Q: What does r²SCAN+rVV10 give for Rb4SrAs2 (Pnma)?
A: The crystal density is 3.40 g/cm3, the decomposition energy ΔEd (compound minus competing phases) is 35 meV/atom and the cohesion energy is 2.26 eV per atom.

Q: What does r2SCAN give for B2 nickel monosilicide (Pm-3m, No. 221)?
A: The net magnetic moment μ is 0.0 Bohr magnetons per atom.

Q: What does PBE give for SiB2O5 (C2)?
A: The heat of formation is -2.5 eV per atom.

Task: estimate the HSE06 result for CsBe4As3 (P4/mmm, No. 123).
Answer: calculated band-gap energy 1.1 eV

Q: What does r2SCAN give for Cu3AsSe4 (I-42m)?
A: The average volume per atom is 21 Å3/atom.

Task: estimate the HSEsol result for MgAl2Te4 (R-3m).
Answer: average volume per atom 31 Å3/atom

Q: What does r²SCAN+rVV10 give for Cr3GeN (P-421m, No. 113)?
A: The heat of formation is -0.3 eV per atom.

Task: estimate the r2SCAN result for Pd3AuS4 (P42/m, No. 84).
Answer: crystal density 7.46 g/cm3, decomposition energy ΔEd (compound minus competing phases) 24 meV/atom, cohesion energy 3.80 eV per atom and D(EF) 0.33 per eV per atom

Q: What does r2SCAN give for β-strontium disilicide (I41/amd, No. 141)?
A: The average volume per atom is 23 Å3/atom.
When it is measured, the volume is 22.63 Å³/atom (diffraction).

Q: What does r²SCAN+rVV10 give for TiSiAs (Pnma, No. 62)?
A: The net magnetic moment μ is 0.0 Bohr magnetons per atom.

Q: What does r2SCAN give for CaEuO2 (R-3m, No. 166) (remark: the magnetic order is undecided)?
A: The net magnetic moment μ is 1.8 Bohr magnetons per atom.

Task: estimate the r2SCAN result for SrHg (Pm-3m).
Answer: heat of formation -0.6 eV per atom

Task: estimate the r²SCAN+U result for Cs4NiO5 (P-1, No. 2) (remark: the magnetic order is undecided).
Answer: maximum magnetic moment on an individual atom 0.84 Bohr magnetons, net magnetization 0.05 T and energy change from FM to the most stable non-FM ordering 0.0 meV per magnetic atom

Task: estimate the r²SCAN+rVV10 result for Mn2CrF6 (P21, No. 4).
Answer: heat of formation -2.8 eV per atom

Task: estimate the r2SCAN result for Ca2MnFeSn2 (P4/nmm, No. 129).
Answer: average volume per atom 24 Å3/atom

Task: estimate the r2SCAN result for Li4TeO5 (I4/m, No. 87).
Answer: average volume per atom 9 Å3/atom
In experiments on Li4TeO5 (P-1), the volume is 9.12 Å³/atom (diffraction).

Q: What does r²SCAN+rVV10 give for ThSn2Te4 (I-42d, No. 122)?
A: The average volume per atom is 32 Å3/atom.

Task: estimate the r2SCAN result for Nowotny–Juza lithium zinc nitride.
Answer: crystal density 4.98 g/cm3, decomposition energy ΔEd (compound minus competing phases) -96 meV/atom and cohesion energy 3.00 eV per atom
Measurements on LiZnN (F-43m) find a density of 4.61 g/cm³ (antifluorite type).

Q: What does r2SCAN give for Ar4CsKTe (P-6m2, No. 187)?
A: The net magnetic moment μ is 0.0 Bohr magnetons per atom.

Q: What does r2SCAN give for Li2CoNi3Ge2 (P-4m2)?
A: The average volume per atom is 11 Å3/atom.

Task: estimate the HSE06 result for Au2ICl (I41md, No. 109).
Answer: calculated direct band gap 2.68 eV

Q: What does r²SCAN+U, with Eu²⁺ and U = 5 eV give for rock-salt europium(II) telluride?
A: The energy position of the first unoccupied 4f state from r²SCAN+U is 9.2 eV and the r2SCAN+U energy of the highest occupied 4f state is -1.1 eV.

Task: estimate the r²SCAN+rVV10 result for (NH4)2(Br3)Br (P2221).
Answer: crystal density 2.84 g/cm3, decomposition energy ΔEd (compound minus competing phases) 19 meV/atom and cohesion energy 2.94 eV per atom

Task: estimate the r²SCAN+rVV10 result for PdSe2Cl6 (P-1, No. 2).
Answer: average volume per atom 26 Å3/atom
As measured, PdSe2Cl6 (C2/c) has a volume of 26.91 Å³/atom (diffraction).

Q: What does PBE give for RbSbBrF3 (P-1, No. 2)?
A: The net magnetic moment μ is 0.0 Bohr magnetons per atom.

Q: What does r²SCAN+U give for NiCoAl2O6 (R3, No. 146)?
A: The heat of formation is -2.2 eV per atom.

Q: What does r²SCAN+rVV10 give for KTaI3Cl3 (R3m, No. 160)?
A: The crystal density is 3.77 g/cm3, the decomposition energy ΔEd (compound minus competing phases) is 68 meV/atom and the cohesion energy is 3.47 eV per atom.

Task: estimate the r²SCAN+U result for Tl2MnF6 (F-43m, No. 216).
Answer: average volume per atom 17 Å3/atom

Q: What does HSE06 give for lutetium oxide iodide (P4/nmm, No. 129)?
A: The calculated direct band gap is 4.58 eV.

Task: estimate the r2SCAN result for Lu2ScTl3 (P4/mmm, No. 123).
Answer: maximum magnetic moment on an individual atom 0.29 Bohr magnetons, net magnetization 0.00 T, spin polarization ratio at the Fermi energy (absolute value) 0.0 % and energy change from FM to the most stable non-FM ordering -1 meV per magnetic atom

Task: estimate the r²SCAN, of the electrons alone result for Sr(OH)2·H2O (Pc).
Answer: index of refraction (n) 1.610 and birefringence δ 0.055

Task: estimate the r2SCAN result for Tl2CdI2Cl2 (I4/mmm).
Answer: average volume per atom 34 Å3/atom